B2FePd (I-4m2, tetragonal); PBE; computed bandgap energy: 0.00 eV
MoSSe (P-6m2), +1.8% shear strain between [1-100] and [11-20]; HSE06@PBE; computed bandgap energy: 1.20 eV; vs observed: MoSSe (P3m1): band gap 1.96 eV (film, 1 layer, 13 K, scanning tunnelling spectroscopy)
N6Nb2Ti3V (Amm2, orthorhombic), (001) in-plane biaxial strain of +3%; r2SCAN; computed bandgap energy: 0.00 eV
h-boron nitride (P6_3/mmc, hexagonal), +3% strain along the [11-20] axis, no transverse cell relaxation; GFN1-xTB (tight binding); computed bandgap energy: 3.23 eV; vs observed: unstrained BN (hexagonal, P63/mmc): band gap 5.9 eV (direct)
CHf6N3 (Pm, monoclinic), (100) in-plane biaxial strain of -1.5%; r2SCAN; computed bandgap energy: 0.00 eV
cubic PbZrO3 (Pm-3m), started as Pmmm; PBE; computed bandgap energy: 2.33 eV
CrHf3Mo2N6 (P3m1, trigonal), uniaxial strain ε = -2% along [11-20]; PBEsol (remark: not the ground state); computed bandgap energy: 0.00 eV
AlCo2Si2 (P-3m1, trigonal); PBEsol; computed bandgap energy: 0.00 eV
HgS3Zn2 (P3m1, trigonal), (0001) in-plane biaxial strain of +0.5%; LDA; computed bandgap energy: 0.42 eV
O6Si2Zr (C222, orthorhombic); mBJ; computed bandgap energy: 6.63 eV
CoO4Pt2Zn (P2/m, monoclinic), (100) in-plane biaxial strain of -3%; r2SCAN+SOC; computed bandgap energy: 0.00 eV
ordered PbGe0.5Si2.5 (Cmm2, orthorhombic), uniaxial strain ε = +0.8% along [001]; PBE; computed bandgap energy: 0.00 eV
lead metastannate (Cmcm, orthorhombic), lattice parameters set to PbGeO3 values; PBE+D3(BJ); computed bandgap energy: 2.16 eV; vs observed: unstrained PbSnO3 (Fd-3m): band gap 2.8 eV (powder, UV-vis diffuse reflectance)
AsNbO4 (Pnna, orthorhombic); PBE; computed bandgap energy: 2.35 eV
ordered Hg0.5Cd0.5S0.75Se0.25 (P3m1, trigonal); r2SCANh; computed bandgap energy: 0.76 eV
Cu3In3Sb2 (Pmm2, orthorhombic); PBE; computed bandgap energy: 0.00 eV
ordered Sc0.5In0.5N (P3m1, trigonal); r2SCAN; computed bandgap energy: 1.79 eV
ordered Mg0.5Zn0.5O (P3m1, trigonal), P3m1 atomic arrangement with 38% mixed pairs; HSE06@PBE; computed bandgap energy: 3.28 eV; vs observed: Mg0.5Zn0.5O (alloy, P63mc): band gap 4.5 eV (film)
monoclinic disilver telluride; HSE03; computed bandgap energy: 0.00 eV; vs observed: band gap 0.01 eV (absorption derived from THz-to-UV reflectivity)
ordered Ge0.5Si2.5N4 (I-4, tetragonal), (100) in-plane biaxial strain of +0.75%; HSE06@PBE; computed bandgap energy: 5.00 eV
CaPbTe2 (P4/mmm, tetragonal); PBE0@PBE; computed bandgap energy: 2.04 eV
B3N4Sc (Pmm2, orthorhombic), 1.5 GPa; GFN1-xTB (tight binding) (remark: doubtful: the gap is so narrow that the bands may be crossed or inverted); computed bandgap energy: 0.03 eV
zinc-blende ZnS, (110) in-plane biaxial strain of +1.5%; HSE06@PBE; computed bandgap energy: 3.19 eV; vs observed: unstrained ZnS (zincblende, F-43m): band gap 3.54 eV (300 K, direct)
PtS4Zr (P2/m, monoclinic); LDA; computed bandgap energy: 0.46 eV
GeHfO6Si (P2, monoclinic); HSE06@PBE; computed bandgap energy: 6.26 eV
ordered In0.5Al0.5P0.5As0.5 (P3m1, trigonal), (0001) in-plane biaxial strain of +0.5%; LDA (VWN); computed bandgap energy: 1.02 eV
tetragonal SrZrO3 (I4/mcm); HSE06@PBE; computed bandgap energy: 5.62 eV
HO2Sc (Cmc2_1, orthorhombic), 2 GPa; r2SCAN+rVV10; computed bandgap energy: 4.97 eV
cubic caesium tin bromide; GW (G₀W₀@PBE); computed bandgap energy: 1.29 eV
Co2Fe3Pt (P4/mmm, tetragonal); PBE; computed bandgap energy: 0.00 eV
tritin tetranitride (I-43d, cubic); GLLB-SC; computed bandgap energy: 1.26 eV; vs observed: Sn3N4 (Fd-3m): band gap 1.6 eV (powder, soft X-ray absorption and emission spectroscopy)
ordered Sc0.25Ga0.25Al0.5N (Cm, monoclinic), (010) in-plane biaxial strain of +2.4%; HSE06; computed bandgap energy: 3.76 eV